In experiments on Co (Fm-3m), the Young's modulus is 199.7 GPa (β (fcc), 298 K) and the C11 is 225 GPa (298 K). In experiments on Co (hcp (A3), P63/mmc), the shear modulus is 79.92 GPa. Co (Fm-3m) was studied in LDA, where its density of states within about 0.2 eV of the Fermi level equals 1.100 states/eV per atom, its mean Fermi velocity equals 3.942 10⁵ m/s, its spin polarisation near the Fermi level equals -73.48 %, its shear modulus (Hill average) equals 119.6 GPa, its Young's modulus (Hill average) equals 310.9 GPa and its elastic constant C11 equals 354.6 GPa.
rhombohedral ordered Hg$_{0.5}$Zn$_{0.5}$Se (R$\bar{3}$m) was studied in PBE, where its density of states within about 0.2 eV of the Fermi level equals 0.389 states/eV per atom.
tetragonal CeGeNi$_{2}$Si (I4mm) (strained +3.38% in shear between [001] and [110]) was studied in PBE, where its density of states within about 0.2 eV of the Fermi level equals 1.345 states/eV per atom, its energy relative to the unstrained cell equals 3.104 meV/atom and its shear stress equals 1.962 GPa.
Within r2SCAN, CoMg2 (P-3m1) is found to have a density of states within about 0.2 eV of the Fermi level of 0.366 states/eV per atom, a mean Fermi velocity of 5.901 10⁵ m/s, a spin polarisation near the Fermi level of -14.65 % and a largest spin moment on one atom of 1.606 μB.